First-principles data

LiTiPdIn [F-43m] was studied in BEEF-vdW, where its elastic constant C44 equals 77.28 GPa, its Poisson's ratio (Hill average) equals 0.289, its longitudinal speed of sound in a polycrystal equals 4.844 km/s, its transverse speed of sound in a polycrystal equals 2.639 km/s and its elastic Debye temperature equals 344.9 K.
Within rVV10, SnAs2Te4 [R-3m] is found to have an elastic constant C44 of 32.71 GPa and a Poisson's ratio (Hill average) of 0.248.
Within PET-MAD-S 1.6 (machine-learned potential), CsK5Bi2 [P3m1] is found to have an elastic constant C44 of 5.70 GPa, a Poisson's ratio (Hill average) of 0.246, a longitudinal speed of sound in a polycrystal of 2.441 km/s, a transverse speed of sound in a polycrystal of 1.416 km/s and an elastic Debye temperature of 129.1 K.
Within PET-MAD-S 1.6+D3(BJ) (machine-learned potential), tetragonal ordered Cs0.5Rb0.5Cl [P4/mmm, no. 123] is found to have an elastic constant C44 of 7.59 GPa, a Poisson's ratio (Hill average) of 0.259, a longitudinal speed of sound in a polycrystal of 3.026 km/s, a transverse speed of sound in a polycrystal of 1.725 km/s and an elastic Debye temperature of 179.6 K.
rhombohedral GaAlNP [R3m, no. 160] was studied in PET-OMAD-S (machine-learned potential), where its elastic constant C44 equals 49.77 GPa, its Poisson's ratio (Hill average) equals 0.292, its Vickers hardness (empirical estimate) equals 8.124 GPa, its longitudinal speed of sound in a polycrystal equals 6.880 km/s, its transverse speed of sound in a polycrystal equals 3.731 km/s and its elastic Debye temperature equals 500.1 K.
trigonal ScHf3O2S2 [P3m1, no. 156] was studied in SevenNet-0 (machine-learned potential) (remark: doubtful: it relaxed to a cell whose proportions differ from the given one's by over 8%), where its elastic constant C44 equals 52.09 GPa, its Poisson's ratio (Hill average) equals 0.361, its longitudinal speed of sound in a polycrystal equals 4.896 km/s, its transverse speed of sound in a polycrystal equals 2.284 km/s and its elastic Debye temperature equals 316.4 K.
rhombohedral SrLi6F8 [R-3, no. 148] was studied in PET-MAD-S 1.6 (machine-learned potential), where its elastic constant C44 equals 25.67 GPa, its Poisson's ratio (Hill average) equals 0.310, its longitudinal speed of sound in a polycrystal equals 5.612 km/s, its transverse speed of sound in a polycrystal equals 2.944 km/s and its elastic Debye temperature equals 447.8 K.
tetragonal Ta2Zr2Ru [I4/mmm, no. 139] was studied in MACE-MPA-0 (machine-learned potential), where its elastic constant C44 equals 57.99 GPa, its Poisson's ratio (Hill average) equals 0.339, its longitudinal speed of sound in a polycrystal equals 4.019 km/s, its transverse speed of sound in a polycrystal equals 1.985 km/s and its elastic Debye temperature equals 248.0 K.
Cs5AuCl4 [I4/mmm] was studied in PET-OMat-S (machine-learned potential), where its elastic constant C44 equals 3.66 GPa, its Poisson's ratio (Hill average) equals 0.276, its longitudinal speed of sound in a polycrystal equals 2.221 km/s, its transverse speed of sound in a polycrystal equals 1.236 km/s and its elastic Debye temperature equals 114.6 K.
tetragonal Rb2NiBr5 [I4mm, no. 107] was studied in GGA-PBEsol, where its elastic constant C44 equals 6.65 GPa, its largest spin moment on one atom equals 0.649 μB, its Poisson's ratio (Hill average) equals 0.316, its longitudinal speed of sound in a polycrystal equals 2.273 km/s, its transverse speed of sound in a polycrystal equals 1.179 km/s and its elastic Debye temperature equals 123.0 K.
tetragonal ZrTi2N3 [P4/nmm, no. 129] was studied in PET-OMat-S (machine-learned potential), where its elastic constant C44 equals 116.6 GPa, its Poisson's ratio (Hill average) equals 0.257, its longitudinal speed of sound in a polycrystal equals 8.496 km/s, its transverse speed of sound in a polycrystal equals 4.856 km/s and its elastic Debye temperature equals 731.7 K.
Within PET-OMat-S (machine-learned potential), tetragonal TiNbGe [I4/mmm, no. 139] is found to have an elastic constant C44 of 35.96 GPa and a Poisson's ratio (Hill average) of 0.336.
tetragonal MnCoSi4 [P4/mmm, no. 123] was studied in MACE-MPA-0 (machine-learned potential), where its elastic constant C44 equals 103.8 GPa, its Poisson's ratio (Hill average) equals 0.275, its longitudinal speed of sound in a polycrystal equals 7.677 km/s, its transverse speed of sound in a polycrystal equals 4.279 km/s and its elastic Debye temperature equals 606.9 K.
Within SevenNet-l3i5 (machine-learned potential), rhombohedral ordered Sn0.2Ge0.8S0.2Se0.8 [R3m, no. 160] is found to have an elastic constant C44 of 17.42 GPa, a Poisson's ratio (Hill average) of 0.306, a longitudinal speed of sound in a polycrystal of 3.197 km/s, a transverse speed of sound in a polycrystal of 1.691 km/s and an elastic Debye temperature of 193.7 K.
Within HSE06 hybrid DFT, tetragonal TiAg2 [P4/nmm, no. 129] is found to have an elastic constant C44 of 46.63 GPa, a Poisson's ratio (Hill average) of 0.317, a longitudinal speed of sound in a polycrystal of 4.283 km/s, a transverse speed of sound in a polycrystal of 2.218 km/s and an elastic Debye temperature of 284.9 K.
CsNbO3 [P4mm] was studied in MACE-MPA-0 (machine-learned potential), where its elastic constant C44 equals 21.60 GPa, its Poisson's ratio (Hill average) equals 0.346, its longitudinal speed of sound in a polycrystal equals 4.203 km/s, its transverse speed of sound in a polycrystal equals 2.041 km/s and its elastic Debye temperature equals 254.7 K.
hexagonal YRuSi [P-6m2, no. 187] was studied in PET-OMAD-S (machine-learned potential), where its elastic constant C44 equals 47.10 GPa, its Poisson's ratio (Hill average) equals 0.354, its longitudinal speed of sound in a polycrystal equals 5.008 km/s, its transverse speed of sound in a polycrystal equals 2.382 km/s and its elastic Debye temperature equals 300.2 K.
Within r2SCAN meta-GGA, zircon-type LuPO4 [I41/amd] is found to have an elastic constant C44 of 87.74 GPa, a Poisson's ratio (Hill average) of 0.293, a longitudinal speed of sound in a polycrystal of 6.432 km/s, a transverse speed of sound in a polycrystal of 3.482 km/s and an elastic Debye temperature of 512.8 K. Experimentally, it has a C44 of 84.6 GPa (Brillouin scattering), a Poisson's ratio of 0.31 (Hill average of elastic constants measured by Brillouin scattering), a longitudinal speed of sound of 6.4 km/s (as a Hill average, from the elastic constants), a transverse speed of sound of 3.351 km/s (single crystal, Hill average of earlier measured single-crystal elastic constants) and a Debye temperature of 495 K (as a Hill average, from the elastic constants).
Within MACE-MPA-0 (machine-learned potential), trigonal Ta2Nb3CN4 [P3m1, no. 156] is found to have an elastic constant C44 of 91.34 GPa, a Poisson's ratio (Hill average) of 0.331, a longitudinal speed of sound in a polycrystal of 7.106 km/s, a transverse speed of sound in a polycrystal of 3.572 km/s and an elastic Debye temperature of 535.6 K.
Within PET-MAD-S 1.6 (machine-learned potential), trigonal BeMg3SeTe3 [P3m1, no. 156] is found to have an elastic constant C44 of 13.50 GPa, a Poisson's ratio (Hill average) of 0.320, a longitudinal speed of sound in a polycrystal of 4.045 km/s, a transverse speed of sound in a polycrystal of 2.082 km/s and an elastic Debye temperature of 226.0 K.
Within GFN1-xTB (tight binding), tetragonal ordered Ga0.2Al0.8P [I-4, no. 82] is found to have an elastic constant C44 of 47.32 GPa, a Poisson's ratio (Hill average) of 0.262, a Vickers hardness (empirical estimate) of 5.570 GPa, a longitudinal speed of sound in a polycrystal of 6.691 km/s, a transverse speed of sound in a polycrystal of 3.801 km/s and an elastic Debye temperature of 451.6 K.
trigonal LaAuCdSb2 [P3m1, no. 156] was studied in vdW-DF3-opt2, where its elastic constant C44 equals 14.21 GPa, its Poisson's ratio (Hill average) equals 0.322, its longitudinal speed of sound in a polycrystal equals 3.235 km/s, its transverse speed of sound in a polycrystal equals 1.659 km/s and its elastic Debye temperature equals 178.8 K.
Within PET-OMAD-S (machine-learned potential), SrAg2Se2 [P-3m1] is found to have an elastic constant C44 of 9.99 GPa, a Poisson's ratio (Hill average) of 0.367, a longitudinal speed of sound in a polycrystal of 3.380 km/s, a transverse speed of sound in a polycrystal of 1.550 km/s and an elastic Debye temperature of 181.0 K.
Within EAM (force field), tetragonal Ti3Cu2 [I4/mmm, no. 139] is found to have an elastic constant C44 of 74.05 GPa, a Poisson's ratio (Hill average) of 0.354, a longitudinal speed of sound in a polycrystal of 5.126 km/s, a transverse speed of sound in a polycrystal of 2.437 km/s and an elastic Debye temperature of 327.8 K. Measurements on Cu0.4Ti0.6 (alloy, amorphous) find a Debye temperature of 306 K (calorimetric, melt-spun ribbon, from low-temperature T^3 term, pulse calorimetry).
Within PET-MAD-S 1.6+D3(BJ) (machine-learned potential), rhombohedral Cu2SnBr6 [R-3, no. 148] is found to have an elastic constant C44 of 5.09 GPa and a Poisson's ratio (Hill average) of 0.267.
Within SevenNet-0 (machine-learned potential), tetragonal CoPb2 [I4/mcm, no. 140] is found to have an elastic constant C44 of 16.48 GPa, a Poisson's ratio (Hill average) of 0.374, a longitudinal speed of sound in a polycrystal of 2.808 km/s, a transverse speed of sound in a polycrystal of 1.259 km/s and an elastic Debye temperature of 152.1 K.
Within PET-OMAD-S+D3(BJ) (machine-learned potential), tetragonal BeZn2CdTe4 [P-42m, no. 111] is found to have an elastic constant C44 of 31.80 GPa, a Poisson's ratio (Hill average) of 0.317, a longitudinal speed of sound in a polycrystal of 3.842 km/s, a transverse speed of sound in a polycrystal of 1.988 km/s and an elastic Debye temperature of 221.3 K.
tetragonal V4GaGe [P4/mmm, no. 123] was studied in MACE-MPA-0 (machine-learned potential), where its elastic constant C44 equals 98.42 GPa, its Poisson's ratio (Hill average) equals 0.316, its longitudinal speed of sound in a polycrystal equals 6.291 km/s, its transverse speed of sound in a polycrystal equals 3.263 km/s and its elastic Debye temperature equals 453.1 K.
hexagonal Ta3ZrC4 [P-6m2, no. 187] was studied in PET-MAD-S 1.6 (machine-learned potential), where its elastic constant C44 equals 127.2 GPa, its Poisson's ratio (Hill average) equals 0.258, its longitudinal speed of sound in a polycrystal equals 5.860 km/s, its transverse speed of sound in a polycrystal equals 3.346 km/s and its elastic Debye temperature equals 489.4 K.
rhombohedral Nb2Os3Sn2 [R3m, no. 160] was studied in MACE-MPA-0 (machine-learned potential), where its elastic constant C44 equals 55.20 GPa, its Poisson's ratio (Hill average) equals 0.364, its longitudinal speed of sound in a polycrystal equals 4.826 km/s, its transverse speed of sound in a polycrystal equals 2.233 km/s and its elastic Debye temperature equals 286.9 K.
Within PET-OMat-S (machine-learned potential), tetragonal TaW5Ti2 [I4/mmm, no. 139] is found to have an elastic constant C44 of 41.22 GPa, a Poisson's ratio (Hill average) of 0.398, a longitudinal speed of sound in a polycrystal of 4.345 km/s, a transverse speed of sound in a polycrystal of 1.787 km/s and an elastic Debye temperature of 237.4 K.
Within SevenNet-0 (machine-learned potential), HfNb2Si2C5 [P3m1] is found to have an elastic constant C44 of 30.73 GPa and a Poisson's ratio (Hill average) of 0.381.